DFT results

Task: estimate the GFN1-xTB (tight binding) result for trigonal W3MoSe7Te (No. 156).
Answer: second-order elastic constant C13 13.54 GPa, second-order elastic constant C33 94.29 GPa, second-order elastic constant C44 17.63 GPa and ν_VRH 0.211

Task: estimate the DFT (LDA) result for rhombohedral ordered AlTe0.5Se0.5 (No. 160).
Answer: second-order elastic constant C13 11.76 GPa, second-order elastic constant C33 34.84 GPa, second-order elastic constant C44 10.28 GPa and ν_VRH 0.247

Task: estimate the DFT-PBEsol result for trigonal YScInN3 (No. 156).
Answer: second-order elastic constant C13 97.63 GPa, second-order elastic constant C33 342.9 GPa, second-order elastic constant C44 88.53 GPa, ν_VRH 0.260, longitudinal sound speed in the polycrystalline material 7.160 km/s and polycrystalline shear wave velocity 4.077 km/s

Task: estimate the DFT-PBE result for Tl (P63/mmc).
Answer: second-order elastic constant C13 22.03 GPa, second-order elastic constant C33 51.16 GPa, second-order elastic constant C44 8.22 GPa, ν_VRH 0.409, longitudinal sound speed in the polycrystalline material 1.769 km/s and polycrystalline shear wave velocity 0.694 km/s
In the lab, it shows a C13 of 29.9 GPa (hexagonal, single crystal, 298 K), a C33 of 52.8 GPa (single crystal, 300 K, ultrasonic pulse-echo), a C44 of 7.2 GPa (α-Tl, hcp), a Poisson's ratio of 0.45 (α-Tl, hcp), a longitudinal speed of sound of 1630 m/s (293 K) and a transverse speed of sound of 480 m/s.

Q: What does DFT (LDA) give for 1T-PtSe2?
A: The second-order elastic constant C13 is 53.35 GPa, the second-order elastic constant C33 is 69.59 GPa, the second-order elastic constant C44 is 42.78 GPa and the ν_VRH is 0.281.
Experimentally, PtSe2 (layered, P-3m1) has a C33 of 31.8 GPa (film, low-frequency Raman and coherent phonon spectroscopy).

Q: What does optB88-vdW give for tetragonal Al3PAs2 (No. 119)?
A: The second-order elastic constant C13 is 52.12 GPa, the second-order elastic constant C33 is 112.6 GPa, the second-order elastic constant C44 is 56.96 GPa, the ν_VRH is 0.246, the estimated Vickers hardness (empirical correlation) is 6.695 GPa and the longitudinal sound speed in the polycrystalline material is 6.407 km/s.

Task: estimate the DFT-r2SCAN result for hexagonal InGaAlAs3 (No. 186).
Answer: second-order elastic constant C13 31.23 GPa, second-order elastic constant C33 147.5 GPa, second-order elastic constant C44 30.70 GPa, ν_VRH 0.263, estimated Vickers hardness (empirical correlation) 5.720 GPa and longitudinal sound speed in the polycrystalline material 4.901 km/s

Q: What does DFT-r2SCAN give for Al2MoO6 (P42/mnm)?
A: The second-order elastic constant C13 is 141.5 GPa, the second-order elastic constant C33 is 516.1 GPa, the second-order elastic constant C44 is 143.9 GPa, the ν_VRH is 0.256, the longitudinal sound speed in the polycrystalline material is 9.366 km/s and the polycrystalline shear wave velocity is 5.360 km/s.

Q: What does DFT-PBEsol give for tetragonal MoP (No. 109) (in the unit cell of TaP)?
A: The second-order elastic constant C13 is 100.5 GPa, the second-order elastic constant C33 is 241.1 GPa, the second-order elastic constant C44 is 97.09 GPa, the ν_VRH is 0.242, the longitudinal sound speed in the polycrystalline material is 6.530 km/s and the polycrystalline shear wave velocity is 3.807 km/s.

Q: What does DFT-r2SCAN give for TiWC2 (P4/mmm)?
A: The second-order elastic constant C13 is 119.8 GPa, the second-order elastic constant C33 is 783.9 GPa, the second-order elastic constant C44 is 200.6 GPa, the ν_VRH is 0.214, the longitudinal sound speed in the polycrystalline material is 7.857 km/s and the polycrystalline shear wave velocity is 4.740 km/s.

Task: estimate the RPBE result for trigonal CdGeN2 (No. 156).
Answer: second-order elastic constant C13 59.18 GPa, second-order elastic constant C33 248.7 GPa and second-order elastic constant C44 31.88 GPa

Task: estimate the DFT (LDA) result for In3ClBr2 (P-6m2).
Answer: second-order elastic constant C13 27.75 GPa, second-order elastic constant C33 51.18 GPa and second-order elastic constant C44 13.86 GPa

Q: What does rVV10 give for tetragonal ordered FeS0.5Se0.5 (No. 99) (remark: doubtful)?
A: The second-order elastic constant C13 is 21.97 GPa, the second-order elastic constant C33 is 42.62 GPa, the second-order elastic constant C44 is 11.01 GPa and the ν_VRH is 0.270.

Task: estimate the DFT-PBEsol result for tetragonal ZrGeN2 (No. 123).
Answer: second-order elastic constant C13 109.4 GPa, second-order elastic constant C33 357.0 GPa, second-order elastic constant C44 48.93 GPa, ν_VRH 0.316, longitudinal sound speed in the polycrystalline material 6.717 km/s and polycrystalline shear wave velocity 3.482 km/s

Q: What does DFT-r2SCAN give for L10 PdPt (No. 123)?
A: The second-order elastic constant C13 is 202.6 GPa, the second-order elastic constant C33 is 281.8 GPa, the second-order elastic constant C44 is 71.25 GPa, the ν_VRH is 0.384, the longitudinal sound speed in the polycrystalline material is 4.322 km/s and the polycrystalline shear wave velocity is 1.879 km/s.

Q: What does DFT-PBE give for tetragonal ordered AlAs0.5Sb0.5 (No. 115)?
A: The second-order elastic constant C13 is 41.36 GPa, the second-order elastic constant C33 is 88.04 GPa and the second-order elastic constant C44 is 42.08 GPa.

Task: estimate the DFT-PBE result for tetragonal ordered Ge0.2Si0.8C (No. 119).
Answer: second-order elastic constant C13 122.4 GPa, second-order elastic constant C33 364.7 GPa, second-order elastic constant C44 226.6 GPa, ν_VRH 0.163, estimated Vickers hardness (empirical correlation) 26.84 GPa and longitudinal sound speed in the polycrystalline material 10.84 km/s